Simulation summary

monoclinic ZnLiPO4 (Cc, #9) by r²SCAN0 => mean atomic volume 11.8 Å3/atom [experiment: volume = 11.97 Å³/atom (diffraction)]